DFT results

Q: What does PBE give for Re₂MnB₂ [P4/mbm]?
A: The volume is 10.2 Å³ per atom.

Q: What does r2SCAN give for Zr6Pb2Se [P-62m]?
A: The volume is 22.3 Å³ per atom.

Q: What does r²SCAN+U give for MnFe₂F₆ [P4₂/mnm]?
A: The volume is 12.6 Å³ per atom.

Q: What does r2SCAN give for Fr2CsTe2 [R-3m]?
A: The volume is 54.8 Å³ per atom.

Task: estimate the r²SCAN+rVV10 result for Ac2TeSeF2 [P4/nmm].
Answer: volume 23.9 Å³ per atom

Q: What does r²SCAN+U give for Ba₂Co₂O₅ [Ama2]?
A: The volume is 15.5 Å³ per atom.

Task: estimate the HSE06 result for rock-salt silver bromide.
Answer: volume 24.9 Å³ per atom
In experiments on AgBr (Fm-3m), the volume is 24.07 Å³/atom (diffraction).

Task: estimate the PBE result for MgRhGa₂ [Fm-3m].
Answer: volume 15.5 Å³ per atom

Task: estimate the r²SCAN+rVV10 result for TiOsS2I2 [Imm2].
Answer: volume 23.8 Å³ per atom

Q: What does r2SCAN give for Ru9B7P [Pm]?
A: The volume is 10.8 Å³ per atom.

Q: What does r²SCAN+U give for Ni₃Fe₃O₈ [Cm]?
A: The volume is 10.5 Å³ per atom.

Task: estimate the r2SCAN result for Heusler ScPt₂Al.
Answer: volume 16.0 Å³ per atom

Task: estimate the r2SCAN result for KCuTiSe₃ [Cmcm].
Answer: volume 22.8 Å³ per atom

Q: What does r2SCAN give for iron(II) chromate [Cmcm]?
A: The volume is 11.8 Å³ per atom.

Q: What does HSE06 give for orthorhombic cesium molybdate?
A: The volume is 24.1 Å³ per atom.
Experimentally, it has a volume of 23.15 Å³/atom (diffraction).

Q: What does r2SCAN give for Gd₂Pd₂In [P4/mbm]?
A: The volume is 22.4 Å³ per atom.

Task: estimate the r²SCAN+rVV10 result for Hg₂AsCl₂ [C2/m].
Answer: volume 25.3 Å³ per atom

Q: What does r2SCAN give for AgTiVS₄ [Imma]?
A: The volume is 19.4 Å³ per atom.

Task: estimate the r²SCAN0 result for Sr₂CaF₆ [Immm].
Answer: volume 15.1 Å³ per atom

Task: estimate the r2SCAN result for copper iron selenide [P-42m].
Answer: volume 20.8 Å³ per atom
Measurements on CuFeSe2 (P-42c) find a volume of 21.12 Å³/atom (diffraction).

Task: estimate the r2SCAN result for Li₄Mn₂AgSb₃ [Imm2].
Answer: volume 20.7 Å³ per atom

Task: estimate the r2SCAN result for Sc₅OsPb₃ [P6₃/mcm].
Answer: volume 22.9 Å³ per atom

Task: estimate the HSE06 result for potassium arsenide [P6/mmm].
Answer: volume 50.2 Å³ per atom
Measurements on K3As (P63/mmc) find a volume of 36.99 Å³/atom (diffraction).

Q: What does PBE give for Eu₃O₄Br [Cmcm]?
A: The volume is 17.3 Å³ per atom.